Simulation summary

PBE0@PBE predicts that the point defect V_H^{0} in tetragonal NaBH4 (#137) (24-atom cell) (remark: doubtful) has a computed largest spacing between adjacent energy levels near the Fermi level of 3.264 eV.
DFT (LDA) predicts that Ga3Te2Se (#8) has a computed largest spacing between adjacent energy levels near the Fermi level of 0.566 eV and a computed HOMO-LUMO energy gap ΔE_HL of 0.566 eV. Experiment gives Ga3Te2Se (alloy, C2/m) a band gap of 1.78 eV (nanostructure, room-temperature photoluminescence).
DFT (LDA) gives InGaAl2O6 (#146) a computed largest spacing between adjacent energy levels near the Fermi level of 3.043 eV and a computed HOMO-LUMO energy gap ΔE_HL of 3.043 eV.
DFT (r2SCAN) gives RbSn2AsBr2 (#187) a computed largest spacing between adjacent energy levels near the Fermi level of 0.208 eV.